HSE06 predicts that Y₆BSe₃S₂ [C2/m, no. 12] has a calculated E_g of 0.00 eV. PBEsol predicts that the (0001) face of barium molybdenum telluride BaMo₃Te₃ [P6₃/m, no. 176] (4.6 Å thick film) has a calculated E_g of 0.77 eV. HSE03 predicts that a (010) slab of Ca₃PdCu intermetallic (approximately 8 Å thick, indexed in the ordered unit cell, with Sr on the outermost Ca sites) has a calculated E_g of 0.00 eV. HSE06 predicts that the (100) face of VSiSb [P4/nmm, no. 129] (3.5 Å thick film) has a calculated E_g of 0.32 eV. r2SCAN+SOC predicts that the (110) face of ordered Hf₀.₅Zr₀.₅Ag [P4mm, no. 99] (12.1 Å thick film) has a calculated E_g of 0.00 eV. HSE06 predicts that the (100) face of francium gallium phosphide FrGaP [Immm, no. 71] (7.7 Å thick film) has a calculated E_g of 0.54 eV. r²SCAN predicts that the (110) face of WPt₂Cu intermetallic [P4/mmm, no. 123] (3.9 Å thick film) has a calculated E_g of 0.00 eV. r2SCAN+D3(BJ)-ATM gives the (100) face of indium bismuth oxide InBiO₄ [Cmmm, no. 65] (10.2 Å thick film) a calculated E_g of 0.00 eV. rev-vdW-DF2 gives a sheet of SbInSeTe2 [R3m] (2 layers) a calculated E_g of 0.15 eV. optB88-vdW gives a (001) slab of ScPdIn₂ intermetallic (approximately 11 Å thick, indexed in the ordered unit cell, with Mg on the outermost In sites) a calculated E_g of 0.00 eV. r²SCAN predicts that the (111) surface of YbIn3 [Pm-3m] (10.5 Å film) has a calculated E_g of 0.00 eV. HSE06+D3 gives TiS₃ (titanium trisulfide) [Cmcm, no. 63] a calculated E_g of 0.99 eV. When TiS3 (P21/m) is measured, the band gap is 1.07 eV (optical absorption). HSE06 predicts that FeNi5 [P4/mmm] has a calculated E_g of 0.00 eV. PBEsol gives Cs2PdI2Cl4 [I4/mmm] a calculated E_g of 0.60 eV. HSEsol gives Sb₂AsS₂ [C2/m, no. 12] a calculated E_g of 0.53 eV. HISS predicts that the osmium bismuth selenide OsBiSe [P2₁/c, no. 14] has a calculated E_g of 1.55 eV.